Calculated properties

| compound | space group | case | method | remark | result | measured |
|---|---|---|---|---|---|---|
| Al3Ca3Cd2Zn | #189 | - | HSE | doubtful: it includes the strain energy of another functional's geometry | formation energy -0.25 eV/atom | - |
| AuGaLa | #44 | - | PET-OMat-S (machine-learned potential) | - | formation energy -0.84 eV/atom | - |
| Ge2Si4Ti2W | #21 | - | GGA-PBEsol | - | elastic Debye temperature 598.1 K | - |
| CsMg2NaP2 | #99 | - | GGA-PBEsol | - | electron effective mass 0.19 m_e | - |
| vanadium sesquisulfide (V2S3) | #167 | at 6 GPa | HSE | - | calculated band gap 0.00 eV | - |
| Cr3Rh | Pm-3m | - | LDA | - | density of states within about 0.2 eV of the Fermi level 1.366 states/eV per atom; mean Fermi velocity 4.075 10⁵ m/s | - |
| NSc4Se3 | #65 | - | r²SCAN | - | volume 18.1 Å³/atom | - |
| AlNaO6PbSn | #146 | - | HSE | - | formation energy -1.75 eV/atom | - |
| AsF5ORb2 | #107 | -1% biaxial strain in the (110) plane | HSE06+BSE | - | binding energy of the lowest direct exciton 2.905 eV | - |
| α-tantalum hemicarbide | #164 | - | r²SCAN | - | volume 13.8 Å³/atom | volume = 13.77 Å³/atom (293 K, diffraction) |
| Ba2S6SnTi | #225 | - | r²SCAN | - | density 4.402 g/cm³; mean distance to the nearest neighbour 2.638 Å; lattice constant a 9.851 Å; mean distance from the S site to its 2 nearest neighbours 2.463 Å | - |
| tetraphosphorus triselenide (P4Se3) | #62 | on the lattice of As4Se3 | r²SCAN+D3(BJ) | without LO-TO splitting | highest zone-center phonon 489 cm-1 | - |
| AsAuS2 | #2 | - | GGA-PBEsol | - | electron effective mass 0.40 m_e | - |
| molybdenum diarsenide (MoAs2) | #36 | - | MS0 | doubtful: it includes the strain energy of another functional's geometry | energy relative to the C2/m structure 41.45 meV/atom | - |
| Mo6Ta2Zr | #162 | - | LDA | - | density of states within about 0.2 eV of the Fermi level 0.630 states/eV per atom | - |
| NOTa | #12 | +1.2% biaxial strain in the (100) plane | r²SCAN+SOC | - | volume 13.6 Å³/atom | unstrained NOTa (C2/m): volume = 13.51 Å³/atom (diffraction) |
| WC-type ruthenium monoboride | - | - | optB88-vdW | - | density of states within about 0.2 eV of the Fermi level 0.293 states/eV per atom; mean Fermi velocity 6.342 10⁵ m/s; Drude plasma energy (mean over directions) 5.721 eV; Drude plasma energy (in the basal plane) 6.529 eV; Drude plasma energy (along c) 3.599 eV; resistivity times mean free path, ρλ (mean over directions) 10.42 10⁻¹⁶ Ω m² | - |
| AsBaSb | #156 | - | TASK | - | calculated band gap 0.00 eV | - |
| NaCl-type cadmium sulphide | - | +1% biaxial strain in the (111) plane | TM | - | calculated smallest direct gap 1.884 eV | unstrained CdS (P63mc): band gap = 2.58 eV (at 1.3 K) |
| CoFeS2 | #115 | - | PBEsol+DMFT | - | largest lasting moment of a d shell in the paramagnet 0.327 μB; largest instantaneous moment of a d shell 1.927 μB; mass enhancement of the quasiparticles 1.371 | - |
| Ag2CaCu4 | #139 | - | r²SCAN | - | density of states within about 0.2 eV of the Fermi level 0.325 states/eV per atom | - |
| LaSSbSr | #160 | - | GGA-PBEsol | - | lowest optical phonon at the zone centre (negative if imaginary) 93.90 cm⁻¹ | - |
| S4Se2Zr3 | #156 | - | GW (G0W0 from HSE06) | - | calculated band gap 1.66 eV | - |
| Be2P3SbSi2 | #5 | - | GGA-PBEsol | - | lowest optical phonon at the zone centre (negative if imaginary) 128.2 cm⁻¹ | - |
| TiZrSnC | P63mc | on the lattice of ScZrSnC | GGA-PBEsol | - | density of states within about 0.2 eV of the Fermi level 0.488 states/eV per atom | - |
| Zn6SSeTe4 | P3m1 | - | r²SCAN+D3(BJ)-ATM | - | formation energy -0.62 eV/atom | - |
| Cu3Se3TeV | #160 | on the lattice of Cu3NbSe3Te | r²SCAN | - | mean distance to the nearest neighbour 2.398 Å; mean distance from the V site to its 10 nearest neighbours 2.681 Å | - |
| CaAu3Ga2 | Cmmm | - | r²SCAN | - | lattice constant a 5.330 Å; lattice constant b 9.787 Å; lattice constant c 4.461 Å; density 10.99 g/cm³; mean distance to the nearest neighbour 2.769 Å; mean distance from Au to its 8 nearest neighbours 2.807 Å | - |
| TaW5 | #65 | -3.6% uniaxial strain along [001] | HSE | - | lowest optical phonon at the zone centre (negative if imaginary) 149.1 cm⁻¹ | - |
| Zr2VMoGa2 | P-4m2 | - | PBEsol+DMFT | - | calculated band gap 0.00 eV | - |
| Al2LaMg | #123 | - | rev-vdW-DF2 | - | volume 23.6 Å³/atom | - |
| Mo2Ta3 | #139 | - | GGA-PBEsol | - | bulk modulus 237 GPa | - |